Computed values

SiS2 (space group C2/c) by r2SCAN → volume 21.8 Å^3/atom; vs observed: SiS2 (I-42d): volume 21.34 Å³/atom (diffraction)